First-principles data

| Compound | Symmetry | Theory | Remark | Result | experiment |
|---|---|---|---|---|---|
| NaCuS | Pnma | HSE06 hybrid DFT | - | calculated band gap 2.57 eV | - |
| Mg2NbNi3Sb3 | Imm2 | r2SCAN meta-GGA | - | volume 18.0 Å³ per atom | - |
| Sr3RuO6 | P2_1/c | r2SCAN meta-GGA | the magnetic order is undecided | largest atomic moment 1.09 μB; magnetisation 0.16 T; size of the spin polarisation at Fermi level 100 %; lead of parallel spins over the best other order 0.0 meV per magnetic atom | - |
| K3As7 | P1 | r2SCAN+rVV10 | - | net magnetic moment 0.00 μB per atom | - |
| Fe3Be8Al | I-42d | r2SCAN meta-GGA | - | formation energy -0.20 eV per atom | - |
| cesium strontium bromide | P4/mbm | HSE06 hybrid DFT | - | formation energy -2.20 eV per atom | - |
| BaPd(IO3)4 | P1 | r2SCAN meta-GGA | - | calculated least direct gap 2.42 eV | band gap = 1.97 eV (UV-vis diffuse reflectance) |
| LiCoF4 | Pnc2 | r2SCAN+U | - | formation energy -2.52 eV per atom | - |
| KMnHP3O10 | P-1 | r2SCAN+U | - | calculated least direct gap 1.57 eV | - |
| HfMoSi | Pnma | r2SCAN meta-GGA | - | density 10.18 g/cm³; cohesive energy 6.29 eV/atom; states at Fermi level 0.38 per eV per atom | - |
| Bi2WO6 | Aea2 | HSE06 hybrid DFT | - | calculated least direct gap 3.32 eV | - |
| LiNbO3-type zinc metastannate | R3c | r2SCAN meta-GGA | - | formation energy -1.74 eV per atom | - |
| Co2CrCl6 | Pnnm | r2SCAN+U+rVV10 | - | largest atomic moment 3.43 μB; magnetisation 0.00 T; lead of parallel spins over the best other order -40 meV per magnetic atom | - |
| KYS2 | R-3m | r2SCAN+rVV10 | - | formation energy -2.21 eV per atom | - |
| Al2Ti2O7 | Cm | r2SCAN meta-GGA | - | formation energy -3.27 eV per atom | - |
| GdMnBr | P-3m1 | DFT (PBE) | - | density 6.07 g/cm³; energy above competing phases 7 meV/atom; cohesive energy 3.87 eV/atom; states at Fermi level 0.42 per eV per atom | - |
| RbAg2F7 | Pnma | r2SCAN meta-GGA | - | density 4.30 g/cm³; energy above competing phases 18 meV/atom; cohesive energy 2.86 eV/atom | - |
| RbAc2AsS2 | P-3m1 | r2SCAN+rVV10 | - | mass that the first step gives off as S 1.4 % | - |
| HoReB2 | Pnma | DFT (PBE) | - | formation energy -0.55 eV per atom | - |
| BiAl4Se5 | P1 | r2SCAN+rVV10 | - | formation energy -0.75 eV per atom | - |
| NaPtIn2 | Cmcm | r2SCAN meta-GGA | - | net magnetic moment 0.00 μB per atom | - |
| CaPd2AuSb | P4/nmm | r2SCAN meta-GGA | - | formation energy -0.64 eV per atom | - |
| Ag4SO4 | I-4 | r2SCAN+D4 | - | net magnetic moment 0.00 μB per atom | - |
| thorium selenite | Pnnm | HSE06 hybrid DFT | - | calculated band gap 5.98 eV | - |